How well do first-principles methods describe CsCl-type TmAu (Pm-3m)?

Volume
- calculated, revTPSS: 21.53 Å³/atom
- calculated, DFT-HSE06: 22.13 Å³/atom
- calculated, revPBE: 22.91 Å³/atom
- calculated, SCAN: 21.21 Å³/atom
- calculated, DFT-PBE: 22.41 Å³/atom
- calculated, RPBE: 23.1 Å³/atom
- calculated, DFT (LDA): 20.62 Å³/atom
- calculated, DFT-PBEsol: 21.34 Å³/atom
- calculated, PBE0: 22.13 Å³/atom
- calculated, PET-OMat (a learned potential that was trained on PBE), at its own relaxed structure and not DFT's: 22.41 Å³/atom
- calculated, OFR2: 21.36 Å³/atom
- calculated, DFT-r2SCAN: 21.82 Å³/atom
- calculated, rev-vdW-DF2: 21.83 Å³/atom
- calculated, r2SCANh: 21.77 Å³/atom
- lab: 21.80 Å³/atom (diffraction)
- lab: 21.73 Å³/atom (diffraction)

Lattice constant a
- calculated, vdW-DF3-opt2: 3.516 Å
- calculated, r2SCAN+rVV10: 3.502 Å
- calculated, revTPSS: 3.505 Å
- calculated, MS2: 3.497 Å
- calculated, vdW-DF2: 3.646 Å
- calculated, DFT (LDA): 3.455 Å
- calculated, DFT-r2SCAN: 3.521 Å
- calculated, DFT-PBEsol: 3.496 Å
- calculated, vdW-DF-cx: 3.501 Å
- calculated, PBE0: 3.537 Å
- calculated, r2SCAN+D4: 3.51 Å
- calculated, optB88-vdW: 3.538 Å
- calculated, DFT-PBE: 3.552 Å
- calculated, DFT-HSE06: 3.537 Å
- lab: 3.516 Å (CsCl type, 298 K)
- lab: 3.52 Å (diffraction)